DFT results

When TiSOCl6 (P-1) is measured, a = 6.179, b = 7.675, c = 10.714 Å (140 K, X-ray diffraction, on the paper's own axes). When TiSOCl6 in P-1, triclinic ((001) plane strained biaxially by -3%) is calculated with r2SCAN+D3(BJ), the length of lattice vector a is 5.965 Å, the unit-cell edge length b is 7.414 Å, the unit cell dimension c is 10.97 Å, the ρ is 2.424 g/cc, the avg. NN distance rNN is 2.033 Å and the minimum first-shell distance around S is 1.461 Å.

When Hf2VS2Se4 in P-3m1, trigonal is calculated with r2SCAN+D3(BJ), the length of lattice vector a is 3.616 Å, the unit cell dimension c is 18.01 Å, the ρ is 6.414 g/cc, the avg. NN distance rNN is 2.558 Å, the minimum first-shell distance around S is 2.524 Å and the longest S bond length in the first coordination shell is 2.524 Å.

We ran PBEsol on Cr2PdTe6 in P-31m, trigonal (at 2 GPa) and found that its length of lattice vector a is 6.603 Å, its unit cell dimension c is 5.580 Å, its ρ is 7.691 g/cc and its avg. NN distance rNN is 2.642 Å.

We ran rev-vdW-DF2 on Ga4TeSe3 in P6_3mc, hexagonal and found that its length of lattice vector a is 3.875 Å, its unit cell dimension c is 32.40 Å, its ρ is 5.071 g/cc, its avg. NN distance rNN is 2.494 Å, its minimum first-shell distance around Te is 2.629 Å and its longest Te bond length in the first coordination shell is 2.629 Å.

When NbCo2 in P63/mmc is calculated with PBEsol, the length of lattice vector a is 4.712 Å, the unit cell dimension c is 7.651 Å, the ρ is 9.518 g/cc, the avg. NN distance rNN is 2.475 Å, the minimum first-shell distance around Co is 2.332 Å and the longest Co bond length in the first coordination shell is 2.379 Å.

When Ga6AlSb6As in R3m, rhombohedral (at 2 GPa) is calculated with r2SCAN, the length of lattice vector a is 4.254 Å, the unit cell dimension c is 72.90 Å, the ρ is 5.454 g/cc and the avg. NN distance rNN is 2.586 Å.

We ran PBEsol on Ta5VPt2 in P-4m2, tetragonal (alternating spin-up and spin-down (100) planes) and found that its length of lattice vector a is 5.069 Å, its unit cell dimension c is 5.108 Å, its ρ is 17.03 g/cc and its avg. NN distance rNN is 2.607 Å.

When WMo5N3 in P3m1 (+3% biaxial strain in the (0001) plane) is calculated with r2SCAN, the length of lattice vector a is 2.966 Å, the unit cell dimension c is 14.60 Å, the ρ is 10.54 g/cc, the avg. NN distance rNN is 2.162 Å, the minimum first-shell distance around N is 2.157 Å and the longest N bond length in the first coordination shell is 2.180 Å.

We ran r2SCAN on IrCoCu2Al6 in P3m1 and found that its length of lattice vector a is 4.095 Å, its unit cell dimension c is 10.03 Å, its ρ is 6.156 g/cc and its avg. NN distance rNN is 2.433 Å.

We ran r2SCAN on PbZn4Se2Te3 in C2/m, monoclinic (at 1.5 GPa) and found that its length of lattice vector a is 13.33 Å, its unit-cell edge length b is 3.985 Å, its unit cell dimension c is 9.910 Å, its ρ is 7.276 g/cc, its avg. NN distance rNN is 2.749 Å and its average Pb-site bond length (6 nearest neighbors) is 3.013 Å.

When Y4Al3GaO12 in P-1, triclinic is calculated with r2SCAN, the length of lattice vector a is 5.200 Å, the unit-cell edge length b is 5.383 Å, the unit cell dimension c is 7.425 Å, the ρ is 5.579 g/cc and the avg. NN distance rNN is 1.974 Å.

When Pt3O8 in R-3, rhombohedral ((0001) plane strained biaxially by -1%) is calculated with r2SCAN, the length of lattice vector a is 6.973 Å, the unit cell dimension c is 8.245 Å, the ρ is 10.23 g/cc, the avg. NN distance rNN is 1.948 Å, the minimum first-shell distance around O is 1.933 Å and the longest O bond length in the first coordination shell is 2.016 Å.

We ran PBEsol on CoRu2Cu in P4/mmm, tetragonal and found that its length of lattice vector a is 2.570 Å, its unit cell dimension c is 7.346 Å, its ρ is 11.11 g/cc and its avg. NN distance rNN is 2.538 Å.

Experiment gives unstrained VPO5 (P42/mbc) a = 9.055, c = 8.608 Å (powder X-ray diffraction). When δ-oxovanadium(V) phosphate (uniaxial strain ε = -1% along [001]) is calculated with r2SCAN, the length of lattice vector a is 9.134 Å, the unit cell dimension c is 8.562 Å, the ρ is 3.011 g/cc, the avg. NN distance rNN is 1.538 Å, the minimum first-shell distance around V is 1.561 Å and the longest V bond length in the first coordination shell is 1.561 Å.

We ran r2SCAN on Ta4VW in Pmmm, orthorhombic and found that its length of lattice vector a is 3.225 Å, its unit-cell edge length b is 6.454 Å, its unit cell dimension c is 9.757 Å, its ρ is 15.67 g/cc and its avg. NN distance rNN is 2.774 Å.

As measured, CaSi2O5 (C2/c) has a = 6.342 Å (single crystal, single-crystal X-ray diffraction at room pressure, on the paper's own axes). We ran HSE06 on titanite-type CaSi2O5 and found that its length of lattice vector a is 6.372 Å, its unit-cell edge length b is 8.391 Å, its unit cell dimension c is 6.576 Å, its ρ is 3.634 g/cc, its avg. NN distance rNN is 1.730 Å and its lattice angle β of the conventional cell is 113.6 degrees.